Calculated properties

Crystal  Space group  Method  Remark  Calculated energy band gap [eV]  lab value
GaHoO3  Cmcm  r2SCAN  4f levels left out  4.09  -
Ru2CsAs2  I4/mmm  r2SCAN  -  0.00  -
Na3(OH)2Br  P21/m  PBE  -  3.17  -
LiZr5Sb3  P63/mcm  PBE  -  0.00  -
SnCa3S4  Pmn2_1  r2SCAN  -  1.20  -
CuMn2GaTe4  I-42m  HSE06  -  1.84  -
GeVO4  I4_1md  r2SCAN+U  -  1.50  -
Co2Y2GeC  Immm  r2SCAN  -  0.00  -
HfIn2Se4  P3m1  r2SCAN  -  1.12  -
Pd2Li9O4F5  Immm  r2SCAN+rVV10  -  2.06  -
CsSiBO4  Pnma  r2SCAN0  -  8.08  -
SnInLiO4  Imma  HSE06  -  3.87  -
manganese(I) fluoride  Cmcm  r2SCAN+U  -  0.00  -
cubic ZrO2  Fm-3m  DD-r2SCANH with spin-orbit coupling  -  5.56  band gap 5.8 eV (cubic fluorite, indirect)
La3RbO5  P6_3mc  r2SCAN  -  3.73  -
KSbN2  R-3m  HSE06  -  2.72  -
Li6NbPS8  F-43m  HSE06  -  3.93  -
KAlTe2  I-4m2  r2SCAN  -  1.59  -
diarsenic trioxide  Fdd2  HSE06  -  5.03  As2O3 (phase not stated): band gap 4.0 eV
Cs2Hg6Te7  P42nm  r2SCAN+rVV10  -  0.42  -
CuSi2P3  Cc  HSE06 with spin-orbit coupling  -  0.98  -
Au2Rb2P2Se6  C2/m  r2SCAN+rVV10  -  1.31  band gap 1.95 eV (powder, 295 K, diffuse reflectance absorption edge)
AlLi3S3  C2  HSE06  -  4.77  -
Li3AsSe3  R3c  HSE06  -  2.48  -